Computed values

With r2SCAN meta-GGA, we obtain for CaHfSi2O7 in C2, no. 5 a computed electronic band gap of 5.80 eV. Calculations on FeGe15Te8Se8 in P1, no. 1 with HSE06 hybrid DFT yield a computed electronic band gap of 0.89 eV. With HSE06 hybrid DFT, we obtain for K4Hf5O12 in P-3m1, no. 164 a computed electronic band gap of 4.73 eV. With HSE06 hybrid DFT, we obtain for wurtzite-derived Zn2PN3 a computed electronic band gap of 4.16 eV. When it is measured, the band gap is 3.7 eV (powder, diffuse reflectance).